Calculated properties

Experiment gives unstrained BN (P63/mmc) a volume of 9.04 Å³/atom (diffraction). hexagonal BN (uniaxial [11-20] strain of +2%) was studied in rev-vdW-DF2, where its volume equals 9.1 Å³ per atom.
CdHg3STe3 [Pmm2] was studied in DFT (PBE), where its volume equals 34.1 Å³ per atom.
Within PET-MAD-S 1.6+D3(BJ) (machine-learned potential), Cu2GaAlO4 [P-3m1] (uniaxial [0001] strain of -1%) is found to have a volume of 10.2 Å³ per atom.
Within r2SCAN meta-GGA, TaNb4N5 [Cm] (ε_biax = -1.5% in the (001) plane) is found to have a volume of 10.6 Å³ per atom.
In the lab, CuCl2 (C2/m) shows a volume of 21.92 Å³/atom (diffraction). Within PBE+D3(BJ), tolbachite (CuCl2) [C2/m] is found to have a volume of 21.4 Å³ per atom.
CdZnSSe [P3m1] (ε_biax = -1% in the (0001) plane) was studied in DFT (PBE), where its volume equals 24.5 Å³ per atom.
Within PW91, Cu3TaAs2I2 [Cmm2] (ε_biax = +1.5% in the (010) plane) is found to have a volume of 26.1 Å³ per atom.
Within PBE+D3(BJ), MgS2 [R-3m] (started as C2/m) is found to have a volume of 20.6 Å³ per atom.
Li2CoRhO4 [C2/m] was studied in PET-OMat-S (machine-learned potential), where its volume equals 8.9 Å³ per atom.
Within DFT (PBEsol), V6As5P [P-62m] (under 1.5 GPa) is found to have a volume of 14.2 Å³ per atom.
In experiments on CdI2 (P3m1), the volume is 35.48 Å³/atom (diffraction). 2H-CdI2 was studied in PBE+D3(BJ), where its volume equals 35.4 Å³ per atom.
Within DFT (PBE), Si2GeSn [P3m1] (at 1 GPa) is found to have a volume of 24.5 Å³ per atom.